Simulation summary

Cd5S3Te2 (space group I-4m2) was studied in r²SCAN (remark: without LO-TO splitting), where its top zone-centre optical mode equals 264 cm-1.
Within PET-MAD-S 1.6 (machine-learned potential), LiAlI$_{4}$ (lithium aluminum iodide) (space group I$\bar{4}$) (-1% biaxial strain in the (100) plane) (remark: without LO-TO splitting) is found to have a top zone-centre optical mode of 335 cm-1.
magnesite (magnesium carbonate) (space group R$\bar{3}$c) (-4.5% uniaxial strain along [1-100]) was studied in r²SCAN (remark: without LO-TO splitting), where its top zone-centre optical mode equals 1483 cm-1. When unstrained MgCO3 (R-3c) is measured, the highest zone-centre phonon is 1446 cm⁻¹ (single crystal, Raman).
Ag2CuTaTe4 (space group P-42m) was studied in r²SCAN (remark: without LO-TO splitting), where its top zone-centre optical mode equals 209 cm-1.
Cs$_{2}$RbWCl$_{6}$ (space group Fm$\bar{3}$m) was studied in r²SCAN (remark: without LO-TO splitting), where its top zone-centre optical mode equals 328 cm-1.
Ti$_{6}$ZnSb$_{2}$ (space group P$\bar{6}$2m) was studied in PET-OMAD-S (machine-learned potential) (remark: without LO-TO splitting), where its top zone-centre optical mode equals 308 cm-1.
In2Si2O7 (space group P21/c) was studied in PBEsol (remark: without LO-TO splitting), where its top zone-centre optical mode equals 1170 cm-1. Measurements on In2Si2O7 (C2/m) find a highest zone-centre phonon of 1175 cm⁻¹ (infrared spectroscopy).
CClF$_{3}$ (Freon 13) (space group Cmc2$_{1}$) (at 6 GPa) was studied in r2SCAN+D3(BJ) (remark: without LO-TO splitting), where its top zone-centre optical mode equals 1173 cm-1.
Zn$_{3}$S$_{2}$Se (space group Pmn2$_{1}$) was studied in r²SCAN (remark: without LO-TO splitting), where its top zone-centre optical mode equals 335 cm-1.
MgTaIrZn (space group F$\bar{4}$3m) was studied in HSE06 (remark: without LO-TO splitting), where its top zone-centre optical mode equals 312 cm-1.
Within PET-OMAD-S (machine-learned potential), Pb$_{2}$ZnSnS$_{4}$ (space group Pmm2) (remark: without LO-TO splitting) is found to have a top zone-centre optical mode of 267 cm-1.
Zn$_{5}$Cu$_{4}$ (space group I4/mmm) (at 16 GPa) was studied in PBEsol (remark: without LO-TO splitting), where its top zone-centre optical mode equals 248 cm-1.
CdPb$_{3}$Se$_{3}$Te (space group R3m) was studied in SevenNet-l3i5 (machine-learned potential) (remark: without LO-TO splitting), where its top zone-centre optical mode equals 164 cm-1.
Within PBEsol, BeCd3Se2Te2 (space group Pmm2) (on the lattice of BeHg3Se2Te2) (remark: without LO-TO splitting) is found to have a top zone-centre optical mode of 432 cm-1.
Within r²SCAN, VRu$_{2}$Cd (space group Fm$\bar{3}$m) (at 10 GPa) (remark: without LO-TO splitting) is found to have a top zone-centre optical mode of 243 cm-1.
Within MACE-MPA-0 (machine-learned potential), Ta$_{2}$WO$_{8}$ (space group Cm) (remark: doubtful; without LO-TO splitting) is found to have a top zone-centre optical mode of 859 cm-1.
cubic MgTi$_{2}$O$_{4}$ was studied in PET-OMat-S (machine-learned potential) (remark: without LO-TO splitting), where its top zone-centre optical mode equals 619 cm-1.
Within r2SCAN+D3(BJ), GaSeBr (space group P2$_{1}$/m) (on the lattice of GaSeCl) (remark: without LO-TO splitting) is found to have a top zone-centre optical mode of 338 cm-1.
Bi3InS6 (space group R3m) (+4.5% biaxial strain in the (0001) plane) was studied in PET-MAD-S 1.6+D3(BJ) (machine-learned potential) (remark: without LO-TO splitting), where its top zone-centre optical mode equals 253 cm-1.
TlLiZn3O4 (space group Cm) was studied in MACE-MPA-0 (machine-learned potential) (remark: without LO-TO splitting), where its top zone-centre optical mode equals 565 cm-1.
Within r²SCAN, In$_{3}$AlP$_{3}$Sb (space group Pmm2) (on the lattice of In3AlAs3Sb) (remark: without LO-TO splitting) is found to have a top zone-centre optical mode of 343 cm-1.
Within r²SCAN, KYSe2 (space group R3m) (remark: without LO-TO splitting) is found to have a top zone-centre optical mode of 218 cm-1.
Within PBEsol, GaAl$_{3}$N$_{3}$P (space group Cm) (remark: without LO-TO splitting) is found to have a top zone-centre optical mode of 638 cm-1.
Within PET-OMAD-S (machine-learned potential), CdHfO$_{3}$ (cadmium hafnate) (space group R$\bar{3}$) (remark: without LO-TO splitting) is found to have a top zone-centre optical mode of 635 cm-1.